Simulation summary

* monoclinic Ag2Sc2Te3Se (Pc): PET-OMAD-S (machine-learned potential) VRH shear modulus G 4.81 GPa, Young's modulus (Voigt–Reuss–Hill average) 13.80 GPa, νH 0.433, isotropic aggregate VP 2.820 km s⁻¹, transverse sound velocity vt of the polycrystalline aggregate 0.967 km s⁻¹, ΘD (elastic) 104.3 K
* hexagonal Cs4RbKSb2 (P-62m), using the Cs4RbKBi2 cell parameters: HSE theoretical direct gap Eg,dir 0.755 eV
* cubic HfFe2Ge (Fm-3m): GGA-PBEsol bulk modulus B 219 GPa
* tetragonal TaMo7 (P4/mmm), -1.6% uniaxial deformation along [110]: r²SCAN mean strain normal to the load axis 0.388 %
* Hf2Ti4AuSb (Pm): HSE average volume per atom 18.3 Å³/atom
* tetragonal SrLaCu2Ge12 (I4/mmm), ε_biax = -1% in the (100) plane: r²SCAN average volume per atom 20.4 Å³/atom
* hexagonal V2CO (P63/mmc): PET-MAD-S 1.6 (machine-learned potential) elastic stiffness c44 89.05 GPa, νH 0.352, isotropic aggregate VP 7.629 km s⁻¹, transverse sound velocity vt of the polycrystalline aggregate 3.649 km s⁻¹, ΘD (elastic) 584.8 K
* monoclinic C8H7SbTe2 (P21): r²SCAN+D3(BJ) average volume per atom 14.0 Å³/atom
* PbHg3SSe3 (P3m1), -4.5% biaxial strain in the (0001) plane: optB88-vdW theoretical band gap Eg 0.00 eV
* trigonal Ti3Ru4Pt2Al3 (P-3m1): MACE-MPA-0 (machine-learned potential) elastic stiffness c11 326.4 GPa, elastic stiffness c12 191.1 GPa, elastic stiffness c13 153.4 GPa, elastic stiffness c33 388.4 GPa, elastic stiffness c44 26.93 GPa
* tetragonal carbon diselenide (P42/mnm): rVV10 (remark: doubtful) me* 0.82 m₀
* CdSc2Zr (P4/mmm), +2.25% biaxial strain in the (001) plane, other dimensions held: r²SCAN average nearest-neighbor distance 3.159 Å, shortest Zr–X distance (X in the first shell) 3.233 Å, maximum first-shell Zr–neighbour separation r_max 3.372 Å
* tetragonal MgYAu2 (P4/mmm): HSE lowest ω_opt(Γ) (< 0 if imaginary) 60.94 1/cm
* orthorhombic TaCoAg (Cmcm), -0.8% uniaxial deformation along [010]: PET-MAD-S 1.6 (machine-learned potential) average volume per atom 14.9 Å³/atom
* triclinic C16H24Cl2N2O4 (P-1), ε_biax = -2% in the (001) plane: rVV10 average volume per atom 8.4 Å³/atom; vs experimental value: unstrained C16H24Cl2N2O4 (P-1): volume = 8.71 Å³/atom (100 K, diffraction)
* SrO4 (C2/c), +3.6% shear strain between [100] and [010]: MACE-MPA-0 (machine-learned potential) (remark: doubtful: it relaxed to a cell whose proportions differ from the given one's by over 8%) strain energy per atom 0.518 meV per atom, τ 0.377 GPa